Task: estimate the DFT (r2SCAN) result for ordered Ga0.25Al0.75As0.5P0.25Sb0.25 (#6) (remark: without LO-TO splitting).
Answer: highest-frequency Γ mode without LO–TO splitting 409 cm^-1

Q: What does hybrid DFT (HSE06) give for AlIrMnTa (#216) (remark: without LO-TO splitting)?
A: The highest-frequency Γ mode without LO–TO splitting is 322 cm^-1.

Task: estimate the DFT (PBEsol) result for Ta3Nb (Fm-3m) (remark: without LO-TO splitting).
Answer: highest-frequency Γ mode without LO–TO splitting 191 cm^-1

Q: What does WC give for InZr3 (#47) (remark: without LO-TO splitting)?
A: The highest-frequency Γ mode without LO–TO splitting is 189 cm^-1.

Task: estimate the DFT (PBEsol) result for ordered Ba0.5Sr0.5LaSe3 (#8) (remark: without LO-TO splitting).
Answer: highest-frequency Γ mode without LO–TO splitting 201 cm^-1

Q: What does DFT (r2SCAN) give for Ga2CuAgO4 (#187) (at 3 gigapascals) (remark: without LO-TO splitting)?
A: The highest-frequency Γ mode without LO–TO splitting is 757 cm^-1.

Task: estimate the hybrid DFT (HSE06) result for BeZn4S3Te2 (R3m) (-2% biaxial strain in the (10-10) plane) (remark: without LO-TO splitting).
Answer: highest-frequency Γ mode without LO–TO splitting 539 cm^-1

Task: estimate the DFT (r2SCAN) result for ordered In0.25Ga0.5Al0.25As (#160) (remark: without LO-TO splitting).
Answer: highest-frequency Γ mode without LO–TO splitting 368 cm^-1

Q: What does DFT (PBEsol) give for Mg3Pd2PtGa3 (P-62m) (remark: without LO-TO splitting)?
A: The highest-frequency Γ mode without LO–TO splitting is 268 cm^-1.

Task: estimate the DFT (PBEsol) result for LiLaO2 (#194) (remark: without LO-TO splitting).
Answer: highest-frequency Γ mode without LO–TO splitting 851 cm^-1

Task: estimate the DFT (r2SCAN) result for InBa2O3Br (#129) ((001)-plane biaxial strain: +2%, cell clamped out of plane) (remark: without LO-TO splitting).
Answer: highest-frequency Γ mode without LO–TO splitting 581 cm^-1

Q: What does DFT (r2SCAN) give for B3N2As (#119) (remark: without LO-TO splitting)?
A: The highest-frequency Γ mode without LO–TO splitting is 1009 cm^-1.

Experiment gives unstrained SnZnCu2S4 (I-4) a highest zone-centre phonon of 352 cm⁻¹ (single crystal, polarised Raman scattering).
Q: What does DFT (PBEsol) give for stannite-type SnZnCu2S4 (+3% strain applied along the [100] axis) (remark: without LO-TO splitting)?
A: The highest-frequency Γ mode without LO–TO splitting is 339 cm^-1.

Q: What does SevenNet-0 (machine-learned potential) give for In2MoSbO8 (#65) (remark: not the ground state; without LO-TO splitting)?
A: The highest-frequency Γ mode without LO–TO splitting is 748 cm^-1.

Q: What does N12 give for MnFe2ZnN (P4/mmm) (remark: without LO-TO splitting)?
A: The highest-frequency Γ mode without LO–TO splitting is 594 cm^-1.

Task: estimate the SevenNet-0 (machine-learned potential) result for SnLa3O (#221) ((001) plane strained biaxially by -1.6%) (remark: without LO-TO splitting).
Answer: highest-frequency Γ mode without LO–TO splitting 177 cm^-1

Q: What does MACE-MPA-0 (machine-learned potential) give for Sn5ZnS3Se3 (R3) (on the lattice of Cd5ZnS3Se3) (remark: without LO-TO splitting)?
A: The highest-frequency Γ mode without LO–TO splitting is 280 cm^-1.

Q: What does DFT (PBEsol) give for Zn5CaAs4 (#164) (remark: without LO-TO splitting)?
A: The highest-frequency Γ mode without LO–TO splitting is 213 cm^-1.

Task: estimate the DFT (r2SCAN) result for ZrK2Br5I (#107) (remark: without LO-TO splitting).
Answer: highest-frequency Γ mode without LO–TO splitting 232 cm^-1

Task: estimate the PET-OMat-S (machine-learned potential) result for MgCd2HgTe4 (Pm) (remark: without LO-TO splitting).
Answer: highest-frequency Γ mode without LO–TO splitting 236 cm^-1

Q: What does DFT (r2SCAN) give for Hg4ZnMgSe4Te2 (#8) (remark: without LO-TO splitting)?
A: The highest-frequency Γ mode without LO–TO splitting is 262 cm^-1.

Task: estimate the PET-MAD-S 1.6 (machine-learned potential) result for AuPbSnCl7 (#1) (remark: without LO-TO splitting).
Answer: highest-frequency Γ mode without LO–TO splitting 336 cm^-1

Task: estimate the DFT-LDA result for SbSI (#12) (remark: without LO-TO splitting).
Answer: highest-frequency Γ mode without LO–TO splitting 301 cm^-1

Q: What does PET-OMat-S (machine-learned potential) give for InAg5 (#12) (remark: without LO-TO splitting)?
A: The highest-frequency Γ mode without LO–TO splitting is 151 cm^-1.

Q: What does DFT (r2SCAN) give for CuAu-ordered Ga0.5Al0.5As (#115) (at 2 gigapascals) (remark: without LO-TO splitting)?
A: The highest-frequency Γ mode without LO–TO splitting is 385 cm^-1.

Q: What does DFT (r2SCAN) give for Nb4B2SnO (#187) (remark: without LO-TO splitting)?
A: The highest-frequency Γ mode without LO–TO splitting is 695 cm^-1.

Q: What does DFT (PBEsol) give for ordered ZnSe0.5Te0.5 (#156) (at 0.5 gigapascals) (remark: without LO-TO splitting)?
A: The highest-frequency Γ mode without LO–TO splitting is 233 cm^-1.

Task: estimate the rVV10 result for VSe2 (P63/mmc) (on the lattice of VS2) (remark: without LO-TO splitting).
Answer: highest-frequency Γ mode without LO–TO splitting 361 cm^-1

Q: What does DFT (r2SCAN) give for MgNbGa2 (P4/mmm) (remark: without LO-TO splitting)?
A: The highest-frequency Γ mode without LO–TO splitting is 319 cm^-1.

Task: estimate the PET-OMat-S (machine-learned potential) result for CoGe2 (#64) ((001) plane strained biaxially by -1.5%) (remark: without LO-TO splitting).
Answer: highest-frequency Γ mode without LO–TO splitting 285 cm^-1

Task: estimate the DFT (PBEsol) result for chalcopyrite SnZnN2 ((001) plane strained biaxially by +0.5%) (remark: without LO-TO splitting).
Answer: highest-frequency Γ mode without LO–TO splitting 636 cm^-1

Task: estimate the DFT (PBEsol) result for FeTi2Hf (#71) (remark: without LO-TO splitting).
Answer: highest-frequency Γ mode without LO–TO splitting 267 cm^-1